Compound, Space group, Theory, Atomic volume [Å³ per atom], experiment
Al4CO4, Cmc21, r2SCAN meta-GGA, 12, volume = 12.46 Å³/atom (diffraction)
hexagonal CoNi₅, P6̄m2, MEAM (force field), 11, -
Ti2Te, I4/mmm, DFT (PBEsol), 18, -
tetragonal Co₅IrNb₂, I4/mmm, r2SCAN+rVV10, 12, -